Calculated properties

[Boltzmann equation in r2SCAN+rVV10] zincblende BeO, temperature: 300, grain: 20: mean lattice thermal conductivity at 300 K by the Boltzmann equation in r2SCAN = 470.58 W/(m K), lattice thermal conductivity in its worst direction at 300 K by the Boltzmann equation in r2SCAN = 470.58 W/(m K), ratio of the best direction's lattice thermal conductivity to the worst's at 300 K by the Boltzmann equation in r2SCAN = 1.00, mean width of the phonons, as a share of their frequency, at 300 K by the Boltzmann equation in r2SCAN = 0.20 %, share of the lattice thermal conductivity that is tunnelling between modes at 300 K by the Boltzmann equation in r2SCAN = 0.00 %, mean lattice thermal conductivity in r2SCAN with dispersion forces at 300 K in grains of 20 nm = 65.7 W/(m K); vs lab value: BeO (P63mc): thermal conductivity = 260 W/(m K) (ceramic, 293 K)
[Boltzmann equation in r2SCAN] Mg2HgCdS4 in Pmn21, temperature: 300: mean lattice thermal conductivity at 300 K by the Boltzmann equation in r2SCAN = 2.92 W/(m K), mean width of the phonons, as a share of their frequency, in r2SCAN at 300 K = 2.3 %, share of the lattice thermal conductivity that is tunnelling between modes at 300 K by the Boltzmann equation in r2SCAN = 4.89 %
[Boltzmann equation in r2SCAN] Bi1 Pd1 Pt1 Sb1 Sc2 in I2_12_12_1, temperature: 300, grain: 50: mean lattice thermal conductivity at 300 K by the Boltzmann equation in r2SCAN = 7.26 W/(m K), lattice thermal conductivity in its worst direction at 300 K by the Boltzmann equation in r2SCAN = 6.84 W/(m K), ratio of the best direction's lattice thermal conductivity to the worst's at 300 K by the Boltzmann equation in r2SCAN = 1.11, mean width of the phonons, as a share of their frequency, at 300 K by the Boltzmann equation in r2SCAN = 0.57 %, share of the lattice thermal conductivity that is tunnelling between modes at 300 K by the Boltzmann equation in r2SCAN = 0.96 %, mean lattice thermal conductivity in r2SCAN at 300 K in grains of 50 nm = 2.7 W/(m K)
[Boltzmann equation in r2SCAN] gallium aluminum tin oxide GaAlSnO5 in Cm, temperature: 300, grain: 20: mean lattice thermal conductivity at 300 K by the Boltzmann equation in r2SCAN = 18.48 W/(m K), lattice thermal conductivity in its worst direction at 300 K by the Boltzmann equation in r2SCAN = 8.12 W/(m K), ratio of the best direction's lattice thermal conductivity to the worst's at 300 K by the Boltzmann equation in r2SCAN = 3.85, mean width of the phonons, as a share of their frequency, at 300 K by the Boltzmann equation in r2SCAN = 1.17 %, share of the lattice thermal conductivity that is tunnelling between modes at 300 K by the Boltzmann equation in r2SCAN = 1.13 %, mean lattice thermal conductivity in r2SCAN at 300 K in grains of 20 nm = 6.5 W/(m K)
[Boltzmann equation in r2SCAN] Ge1 O4 Pt1 in P2/m, temperature: 300: mean lattice thermal conductivity at 300 K by the Boltzmann equation in r2SCAN = 32.25 W/(m K), lattice thermal conductivity in its worst direction at 300 K by the Boltzmann equation in r2SCAN = 23.86 W/(m K), ratio of the best direction's lattice thermal conductivity to the worst's at 300 K by the Boltzmann equation in r2SCAN = 1.97, mean width of the phonons, as a share of their frequency, at 300 K by the Boltzmann equation in r2SCAN = 1.00 %, share of the lattice thermal conductivity that is tunnelling between modes at 300 K by the Boltzmann equation in r2SCAN = 1.00 %
[Boltzmann equation in r2SCAN] tin tantalum oxide Sn3Ta4O13 in R3, temperature: 300: mean lattice thermal conductivity at 300 K by the Boltzmann equation in r2SCAN = 1.33 W/(m K), lattice thermal conductivity in its worst direction at 300 K by the Boltzmann equation in r2SCAN = 1.09 W/(m K), ratio of the best direction's lattice thermal conductivity to the worst's at 300 K by the Boltzmann equation in r2SCAN = 1.33, mean width of the phonons, as a share of their frequency, in r2SCAN at 300 K = 4.6 %, share of the lattice thermal conductivity that is tunnelling between modes at 300 K by the Boltzmann equation in r2SCAN = 36.87 %
[Boltzmann equation in r2SCAN+rVV10] Ba3Ag2Si2Te8 in I-42d, temperature: 300: mean lattice thermal conductivity at 300 K by the Boltzmann equation in r2SCAN = 0.36 W/(m K), lattice thermal conductivity in its worst direction at 300 K by the Boltzmann equation in r2SCAN = 0.36 W/(m K), ratio of the best direction's lattice thermal conductivity to the worst's at 300 K by the Boltzmann equation in r2SCAN = 1.01, mean width of the phonons, as a share of their frequency, in r2SCAN with dispersion forces at 300 K = 7.6 %, share of the lattice thermal conductivity that is tunnelling between modes in r2SCAN with dispersion forces at 300 K = 53 %
[Boltzmann equation in r2SCAN+rVV10] magnesium antimonide MgSb2 in I4_122, temperature: 300: mean lattice thermal conductivity at 300 K by the Boltzmann equation in r2SCAN = 3.48 W/(m K), lattice thermal conductivity in its worst direction at 300 K by the Boltzmann equation in r2SCAN = 3.10 W/(m K), ratio of the best direction's lattice thermal conductivity to the worst's at 300 K by the Boltzmann equation in r2SCAN = 1.37, mean width of the phonons, as a share of their frequency, at 300 K by the Boltzmann equation in r2SCAN = 1.10 %, share of the lattice thermal conductivity that is tunnelling between modes at 300 K by the Boltzmann equation in r2SCAN = 1.00 %
[Boltzmann equation in r2SCAN] Cd1 Cu2 Se3 Si1 Te1 in Cm: mean lattice thermal conductivity at 300 K by the Boltzmann equation in r2SCAN = 3.20 W/(m K), lattice thermal conductivity in its worst direction at 300 K by the Boltzmann equation in r2SCAN = 2.90 W/(m K), ratio of the best direction's lattice thermal conductivity to the worst's at 300 K by the Boltzmann equation in r2SCAN = 1.17, mean width of the phonons, as a share of their frequency, at 300 K by the Boltzmann equation in r2SCAN = 3.30 %, share of the lattice thermal conductivity that is tunnelling between modes at 300 K by the Boltzmann equation in r2SCAN = 4.00 %
[Boltzmann equation in r2SCAN] zircon-type YAsO4, temperature: 300: mean lattice thermal conductivity at 300 K by the Boltzmann equation in r2SCAN = 13.44 W/(m K), lattice thermal conductivity in its worst direction at 300 K by the Boltzmann equation in r2SCAN = 11.14 W/(m K), ratio of the best direction's lattice thermal conductivity to the worst's at 300 K by the Boltzmann equation in r2SCAN = 1.62, mean width of the phonons, as a share of their frequency, at 300 K by the Boltzmann equation in r2SCAN = 1.20 %, share of the lattice thermal conductivity that is tunnelling between modes at 300 K by the Boltzmann equation in r2SCAN = 3.00 %
[Boltzmann equation in r2SCAN] zirconium tin oxide ZrSn2O6 in Pnnm, temperature: 300: mean lattice thermal conductivity at 300 K by the Boltzmann equation in r2SCAN = 26.81 W/(m K), lattice thermal conductivity in r2SCAN at 300 K in the worst direction = 19.4 W/(m K), ratio of the best direction's lattice thermal conductivity to the worst's at 300 K by the Boltzmann equation in r2SCAN = 1.93, mean width of the phonons, as a share of their frequency, at 300 K by the Boltzmann equation in r2SCAN = 1.10 %, share of the lattice thermal conductivity that is tunnelling between modes at 300 K by the Boltzmann equation in r2SCAN = 3.00 %
[Boltzmann equation in r2SCAN+rVV10] hafnium telluride HfTe5 in Cmcm, temperature: 300 (remark: without scattering by electrons): mean lattice thermal conductivity at 300 K by the Boltzmann equation in r2SCAN = 2.24 W/(m K), lattice thermal conductivity in its worst direction at 300 K by the Boltzmann equation in r2SCAN = 0.71 W/(m K), ratio of the lattice thermal conductivity in r2SCAN with dispersion forces at 300 K in the best direction to that in the worst = 5.8; vs lab value: thermal conductivity = 0.41 W/(m K) (single crystal, along b, 295 K, time-domain thermoreflectance)
[Boltzmann equation in r2SCAN] Cs-Sn-Bi compound CsSnBi in C222_1, temperature: 300: mean lattice thermal conductivity at 300 K by the Boltzmann equation in r2SCAN = 0.26 W/(m K), lattice thermal conductivity in its worst direction at 300 K by the Boltzmann equation in r2SCAN = 0.25 W/(m K), ratio of the best direction's lattice thermal conductivity to the worst's at 300 K by the Boltzmann equation in r2SCAN = 1.05, mean width of the phonons, as a share of their frequency, at 300 K by the Boltzmann equation in r2SCAN = 3.70 %, share of the lattice thermal conductivity that is tunnelling between modes at 300 K by the Boltzmann equation in r2SCAN = 12.32 %
[Boltzmann equation in r2SCAN] Ge4 Mg3 Pb2 Se16 Sr2 Tl2 in I-42d, temperature: 300: mean lattice thermal conductivity at 300 K by the Boltzmann equation in r2SCAN = 0.35 W/(m K), lattice thermal conductivity in its worst direction at 300 K by the Boltzmann equation in r2SCAN = 0.33 W/(m K), ratio of the best direction's lattice thermal conductivity to the worst's at 300 K by the Boltzmann equation in r2SCAN = 1.08, mean width of the phonons, as a share of their frequency, in r2SCAN at 300 K = 4.6 %, share of the lattice thermal conductivity that is tunnelling between modes in r2SCAN at 300 K = 59 %
[Boltzmann equation in r2SCAN] Co1 Ge2 Na1 O6 in P-31m, temperature: 300: mean lattice thermal conductivity at 300 K by the Boltzmann equation in r2SCAN = 15.28 W/(m K), lattice thermal conductivity in r2SCAN at 300 K in the worst direction = 1.75 W/(m K), ratio of the lattice thermal conductivity in r2SCAN at 300 K in the best direction to that in the worst = 12.6, mean width of the phonons, as a share of their frequency, in r2SCAN at 300 K = 1.3 %, share of the lattice thermal conductivity that is tunnelling between modes at 300 K by the Boltzmann equation in r2SCAN = 3.37 %
[Boltzmann equation in r2SCAN+rVV10] S1 Te3 in P3_121, temperature: 300: mean lattice thermal conductivity at 300 K by the Boltzmann equation in r2SCAN = 1.20 W/(m K), lattice thermal conductivity in its worst direction at 300 K by the Boltzmann equation in r2SCAN = 0.92 W/(m K), ratio of the best direction's lattice thermal conductivity to the worst's at 300 K by the Boltzmann equation in r2SCAN = 1.93, mean width of the phonons, as a share of their frequency, at 300 K by the Boltzmann equation in r2SCAN = 2.32 %, share of the lattice thermal conductivity that is tunnelling between modes at 300 K by the Boltzmann equation in r2SCAN = 9.18 %
[Boltzmann equation in r2SCAN] Ag1 Au1 O8 Pd2 Zn4 in Pmmm, temperature: 300: mean lattice thermal conductivity at 300 K by the Boltzmann equation in r2SCAN = 11.94 W/(m K), lattice thermal conductivity in r2SCAN at 300 K in the worst direction = 6.41 W/(m K), ratio of the lattice thermal conductivity in r2SCAN at 300 K in the best direction to that in the worst = 3.3, mean width of the phonons, as a share of their frequency, in r2SCAN at 300 K = 1.1 %, share of the lattice thermal conductivity that is tunnelling between modes at 300 K by the Boltzmann equation in r2SCAN = 2.05 %
[Boltzmann equation in r2SCAN] GaAsO4 in Cmmm, temperature: 300, grain: 20: mean lattice thermal conductivity at 300 K by the Boltzmann equation in r2SCAN = 30.11 W/(m K), lattice thermal conductivity in its worst direction at 300 K by the Boltzmann equation in r2SCAN = 12.53 W/(m K), ratio of the best direction's lattice thermal conductivity to the worst's at 300 K by the Boltzmann equation in r2SCAN = 3.27, mean width of the phonons, as a share of their frequency, at 300 K by the Boltzmann equation in r2SCAN = 1.20 %, share of the lattice thermal conductivity that is tunnelling between modes at 300 K by the Boltzmann equation in r2SCAN = 1.00 %, mean lattice thermal conductivity in r2SCAN at 300 K in grains of 20 nm = 10.5 W/(m K)
[Boltzmann equation in r2SCAN+rVV10] Cu1 Ga1 Hg2 Mg1 Te5 in C222_1, temperature: 300: mean lattice thermal conductivity at 300 K by the Boltzmann equation in r2SCAN = 0.77 W/(m K), lattice thermal conductivity in its worst direction at 300 K by the Boltzmann equation in r2SCAN = 0.55 W/(m K), ratio of the best direction's lattice thermal conductivity to the worst's at 300 K by the Boltzmann equation in r2SCAN = 1.72, mean width of the phonons, as a share of their frequency, in r2SCAN with dispersion forces at 300 K = 3.7 %, share of the lattice thermal conductivity that is tunnelling between modes at 300 K by the Boltzmann equation in r2SCAN = 14.96 %
[Boltzmann equation in r2SCAN+rVV10] B1 Cl1 S1 in P6_3mc, temperature: 300, grain: 20: mean lattice thermal conductivity at 300 K by the Boltzmann equation in r2SCAN = 33.09 W/(m K), lattice thermal conductivity in its worst direction at 300 K by the Boltzmann equation in r2SCAN = 2.32 W/(m K), ratio of the best direction's lattice thermal conductivity to the worst's at 300 K by the Boltzmann equation in r2SCAN = 20.88, mean width of the phonons, as a share of their frequency, at 300 K by the Boltzmann equation in r2SCAN = 0.64 %, share of the lattice thermal conductivity that is tunnelling between modes at 300 K by the Boltzmann equation in r2SCAN = 0.12 %, mean lattice thermal conductivity in grains of 20 nm at 300 K by the Boltzmann equation in r2SCAN = 11.05 W/(m K)
[Boltzmann equation in r2SCAN] zinc bismuth antimonide Zn2BiSb3 in P4_1, temperature: 300: mean lattice thermal conductivity at 300 K by the Boltzmann equation in r2SCAN = 4.36 W/(m K), lattice thermal conductivity in its worst direction at 300 K by the Boltzmann equation in r2SCAN = 3.59 W/(m K), ratio of the best direction's lattice thermal conductivity to the worst's at 300 K by the Boltzmann equation in r2SCAN = 1.32, mean width of the phonons, as a share of their frequency, at 300 K by the Boltzmann equation in r2SCAN = 1.13 %, share of the lattice thermal conductivity that is tunnelling between modes at 300 K by the Boltzmann equation in r2SCAN = 1.61 %
[Boltzmann equation in r2SCAN+rVV10] HgCd3Se4 in P-4m2, temperature: 300: mean lattice thermal conductivity at 300 K by the Boltzmann equation in r2SCAN = 0.86 W/(m K), lattice thermal conductivity in its worst direction at 300 K by the Boltzmann equation in r2SCAN = 0.63 W/(m K), ratio of the best direction's lattice thermal conductivity to the worst's at 300 K by the Boltzmann equation in r2SCAN = 1.54, mean width of the phonons, as a share of their frequency, in r2SCAN with dispersion forces at 300 K = 5.0 %, share of the lattice thermal conductivity that is tunnelling between modes at 300 K by the Boltzmann equation in r2SCAN = 11.93 %
[Boltzmann equation in r2SCAN] indium aluminum antimonide InAl3Sb4 in I-42m, temperature: 300: mean lattice thermal conductivity at 300 K by the Boltzmann equation in r2SCAN = 20.08 W/(m K), lattice thermal conductivity in its worst direction at 300 K by the Boltzmann equation in r2SCAN = 18.58 W/(m K), ratio of the best direction's lattice thermal conductivity to the worst's at 300 K by the Boltzmann equation in r2SCAN = 1.12, mean width of the phonons, as a share of their frequency, at 300 K by the Boltzmann equation in r2SCAN = 0.33 %, share of the lattice thermal conductivity that is tunnelling between modes at 300 K by the Boltzmann equation in r2SCAN = 0.31 %
[Boltzmann equation in r2SCAN+rVV10] magnesium cadmium chloride Mg2CdCl6 in P-31m, temperature: 300: mean lattice thermal conductivity at 300 K by the Boltzmann equation in r2SCAN = 2.55 W/(m K), lattice thermal conductivity in r2SCAN with dispersion forces at 300 K in the worst direction = 0.85 W/(m K), ratio of the best direction's lattice thermal conductivity to the worst's at 300 K by the Boltzmann equation in r2SCAN = 3.98, mean width of the phonons, as a share of their frequency, in r2SCAN with dispersion forces at 300 K = 3.1 %, share of the lattice thermal conductivity that is tunnelling between modes at 300 K by the Boltzmann equation in r2SCAN = 7.86 %